Calculated properties

Within PBEsol, a neutral Ge-on-Si antisite (next to 5 Si and 5 W) in W3GeSi5 (Fmm2) (27-atom cell) is found to have a D(E) averaged from about 0.4 eV below to about 0.4 eV above E_F of 0.154 states/eV per atom. A neutral Zr vacancy in Zr3RhCu2Al3 (P31m) (27-atom cell, from the pure elements) was studied in AM05 (remark: doubtful: it includes the strain energy of another functional's geometry), where its formation energy E_f equals 3.97 eV. The neutral point defect Pd(Sn) in PdSn2 (Fm-3m) (24 atoms/cell) was studied in HSE06 (remark: doubtful), where its D(E) averaged from about 0.4 eV below to about 0.4 eV above E_F equals 0.379 states/eV per atom. Within HSE06, Fe substituting for Al in AgAlTe2 (I-42d) (1 in 8) (remark: doubtful) is found to have a calculated widest gap in the density of states around E_F of 1.113 eV. When undoped AgAlTe2 (chalcopyrite, I-42d) is measured, the band gap is 2.35 eV. The point defect Sb(Se) (site 2 of 3) in Cd5HgSSe5 (R3) (1 in every 20 substituted) was studied in r²SCAN, where its net spin magnetisation per cell equals 1 μB and its maximum local spin moment equals 0.312 μB. Within PBEsol, the neutral point defect H(i) in MnFe5CoNi (Immm) (32-atom supercell, referenced to the pure elements) is found to have a formation energy E_f of 0.07 eV. Within HSE06, TiWPt2Al4 (Pmm2) is found to have a D(E) averaged from about 0.4 eV below to about 0.4 eV above E_F of 0.366 states/eV per atom. Within r2SCANh, CuAgMoTe4 (P222) is found to have a calculated E_g of 0.63 eV. Within PET-OMat-S (machine-learned potential), MoW2Pt6Cu3 (Cmmm) is found to have a transverse sound velocity v_t of the polycrystalline aggregate of 2.308 km s⁻¹ and a θ_D from elastic constants of 313.8 K. The point defect Cl(O) (site 1 of 2) in ScGe2TaO8 (I-4m2) (1 in every 32 substituted) was studied in SOGGA (remark: doubtful: it includes the strain energy of another functional's geometry), where its ΔE_sub equals 4.19 eV. Within PBEsol, the (100) face of MgLaGa2Al (I-4m2) (8.6 Å thick) is found to have a WF of 3.92 eV. Within r2SCAN+SOC, the (101) face of BaZnSe2 (P42/m) (12.8 Å thick) (remark: doubtful: it includes the strain energy of another functional's geometry) is found to have a surface formation energy of 0.33 J/m2. CsPbCO3F (P-6m2) was studied in AM05, where its calculated widest gap in the density of states around E_F equals 3.493 eV and its calculated gap between the highest occupied and lowest unoccupied levels equals 3.493 eV. In experiments on it, the band gap is 4.15 eV. Y substituting for Gd in GdCoC (P42/mmc) (12.5% Y) was studied in HSE06, where its D(E) averaged from about 0.4 eV below to about 0.4 eV above E_F equals 0.321 states/eV per atom, its spin polarization near the Fermi level equals -37.01 %, its net spin magnetisation per cell equals 64.41 μB and its maximum local spin moment equals 6.978 μB. ScRhCuAl (F-43m) was studied in LDA, where its D(E) averaged from about 0.2 eV below to about 0.2 eV above E_F equals 0.571 states/eV per atom and its mean magnitude of the group velocity on the Fermi surface equals 5.287 10⁵ m/s. Within PBEsol, the (100) face of ZrS (P4/nmm) (5.4 Å thick) (remark: doubtful: the cell's symmetry or starting geometry may have kept it from a lower structure) is found to have a WF of 3.66 eV. The point defect Pb(Te) (site 4 of 5) in In7Te10 (R32) (1 in every 20 substituted) was studied in r²SCAN, where its ΔE_sub equals 1.50 eV. Within r²SCAN, AmO2 (Fm-3m) (remark: doubtful) is found to have a D(E) averaged from about 0.4 eV below to about 0.4 eV above E_F of 0.684 states/eV per atom and a spin polarization near the Fermi level of 100 %. The (110) face of CsRb4Br5 (I4/mmm) (13.9 Å thick) was studied in PBEsol, where its ionisation energy equals 5.73 eV. The (100) surface of MoAl (P4/nmm) (9.6 Å film) was studied in WC, where its D(E) averaged from about 0.2 eV below to about 0.2 eV above E_F equals 0.781 states/eV per atom. Within PBEsol, a (001) film of Y3Sc2 (about 8 Å thick ({11-21} on the underlying hexagonal axes)) is found to have an a of 5.994 Å, a b of 6.408 Å, a mean nearest-neighbour (NN) spacing of 3.163 Å and a thickness d from the bottommost to the topmost atom of 6.932 Å. The neutral point defect V(Al) (site 2 of 3) in Ga3Al3As5Sb (Pm) (24-atom supercell, referenced to the pure elements) was studied in MACE-MPA-0 (machine-learned potential), where its formation energy E_f equals 1.90 eV. Within PBEsol, the (100) face of Sn2MnTe4 (C2/m) (20.3 Å thick) is found to have a mean nearest-neighbour (NN) spacing of 2.798 Å, a slab thickness between the outermost nuclei of 18.88 Å and a min. internuclear distance of 2.673 Å. Within HSE06, the (11-20) face of PtPdAgB (R3m) (7.7 Å thick) is found to have a D(E) averaged from about 0.2 eV below to about 0.2 eV above E_F of 0.201 states/eV per atom.